Within r2SCAN, double perovskite Nd2MgTiO6 is found to have a volume per atom of 11.9 Å^3/atom. Within r2SCAN, the (010) surface of CoSi [P21/c] (no spin) is found to have an E_surf of 1.97 J/m². Tm5OsTe4 [I4/mmm] was studied in r²SCAN+rVV10 (remark: 4f moments left out; the magnetic order is undecided), where its net magnetization equals 0.01 μB/atom. Hf4VC3P2 [P-3m1] was studied in r2SCAN, where its calculated density equals 10.32 g/cm^3, its ΔE vs. competing phases equals 18 meV/atom, its atomisation energy per atom equals 7.09 eV/atom and its density of states at the Fermi level equals 0.24 per eV per atom. Fe3TiO6 [Cm] was studied in r²SCAN+U, where its max. atomic moment equals 3.93 μ_B, its magnetization equals 0.41 T and its E(lowest non-FM order) − E(FM) equals -53 meV per magnetic atom. Within r2SCAN, the (102) surface plane of Ta3Ni4Sn4 [I-42m] (no spin) is found to have a work function of 4.54 eV. Within r²SCAN+rVV10, the (010) surface plane of CsTaSeS2 [Cmc21] is found to have an E_surf of 0.23 J/m². Within r²SCAN+rVV10, Si2Te [Cmcm] is found to have a G of 22 GPa and an E-modulus of 55 GPa. TbFeSi [I41md] was studied in r2SCAN, where its heat of formation equals -0.44 eV/atom. La3As4 [P-1] was studied in r²SCAN+rVV10, where its net magnetization equals 0.00 μB/atom. Li3Ni10Mn2O16 [P2221] was studied in r²SCAN+U, where its compression modulus equals 170 GPa. Within r²SCAN+rVV10, Mg3Mo2O8F2 [R-3m] is found to have a G of 16.4 GPa and an E-modulus of 42.1 GPa. CaC2-type BaC2 was studied in derived from diffusion Monte Carlo on cohesion (with LDA's fixed nodes) and from the RPA on formation and cohesion (on r²SCAN's orbitals), where its cohesive energy missed by the RPA equals 0.32 eV/atom. K3NbTe4 [I-43m] was studied in r²SCAN+rVV10, where its calculated density equals 3.96 g/cm^3 and its atomisation energy per atom equals 3.38 eV/atom. Co2Ni [Pnma] was studied in PBEsol, where its max. atomic moment equals 1.68 μ_B, its magnetization equals 1.46 T, its absolute spin polarisation at the Fermi level equals 62 % and its E(lowest non-FM order) − E(FM) equals 110 meV per magnetic atom. Within r2SCAN, Sr2ZnSeO6 [Fm-3m] is found to have a net magnetization of 0.00 μB/atom. ZnMn4O5 [I-4] was studied in HSE06, where its volume per atom equals 12.9 Å^3/atom. Within r²SCAN+rVV10, Na3Cd4SbS8 [P-43m] is found to have a net magnetization of 0.00 μB/atom. Within r2SCAN, the (11-20) surface plane of K2NiP [P-6m2] (no spin) is found to have a work function of 2.05 eV. LiMnAs [P4/nmm] was studied in r²SCAN+rVV10, where its max. atomic moment equals 4.01 μ_B, its magnetization equals 0.00 T and its E(lowest non-FM order) − E(FM) equals -435 meV per magnetic atom. Experiment gives it an ordered moment of 3.72 μB (for Mn, at 1.6 K, by neutron diffraction, on a powder). Within r2SCAN, Sr2TeO5 [P21/c] is found to have a calculated density of 5.40 g/cm^3, a ΔE vs. competing phases of -1 meV/atom and an atomisation energy per atom of 4.84 eV/atom. W3O5 [Pnma] was studied in r2SCAN, where its calculated density equals 10.54 g/cm^3, its ΔE vs. competing phases equals 79 meV/atom and its atomisation energy per atom equals 6.66 eV/atom. FeZrF7 [Fddd] was studied in r²SCAN+U+rVV10, where its volume per atom equals 12.7 Å^3/atom. Within r2SCAN, Tl2MoSe4 [Pma2] is found to have a volume per atom of 25.9 Å^3/atom.